First-principles data

Experimentally, NaScO2 (R-3m) has a volume of 11.77 Å³/atom (diffraction). Calculations on O3-NaScO2 in R-3m, #166 with HSE06 yield a volume per atom of 11.7 Å³/atom.

Calculations on ZrTi2Sb in Cmcm, #63 with PBEsol yield a volume per atom of 19.2 Å³/atom.

With r²SCAN, we obtain for ordered MgSnAs1.5P0.5 in C2, #5 a volume per atom of 26.9 Å³/atom.

Calculations on Sb3AsS6 in Pmc21 with r2SCAN+rVV10 yield a volume per atom of 24.0 Å³/atom.

Calculations on PrBi3Se6 in P21/m, #11 with r2SCAN+rVV10 yield a volume per atom of 28.1 Å³/atom.

With r²SCAN, we obtain for PtBe2 in Fddd a volume per atom of 10.4 Å³/atom.

Experiment gives BiVO4 (I41/amd) a volume of 14.63 Å³/atom (diffraction). Calculations on dreyerite (BiVO4) with HSE06 yield a volume per atom of 14.3 Å³/atom.

Calculations on Rb2CuTaTe4 in Fddd with r2SCAN+rVV10 yield a volume per atom of 36.1 Å³/atom.

With r²SCAN, we obtain for Fe3Co4Ge in R-3m a volume per atom of 11.6 Å³/atom.

Calculations on Ta3GaC2 in P63/mmc, #194 with r²SCAN yield a volume per atom of 13.1 Å³/atom.

With r²SCAN, we obtain for double perovskite Ba2YSbO6 a volume per atom of 15.0 Å³/atom.

With r2SCAN+rVV10, we obtain for KYTe2 in R-3m, #166 a volume per atom of 35.0 Å³/atom.

With r²SCAN, we obtain for Nb3Al2C in P4132, #213 a volume per atom of 14.9 Å³/atom.

With r²SCAN, we obtain for Cu2ZnSiTeS3 in Cm, #8 a volume per atom of 19.8 Å³/atom.

With r²SCAN, we obtain for PbCu2FeTe4 in I-42m, #121 a volume per atom of 29.3 Å³/atom.

Experimentally, Li6NBr3 (Fm-3m) has a volume of 17.59 Å³/atom (diffraction). Calculations on Li6NBr3 in P21/c, #14 with r²SCAN yield a volume per atom of 17.7 Å³/atom.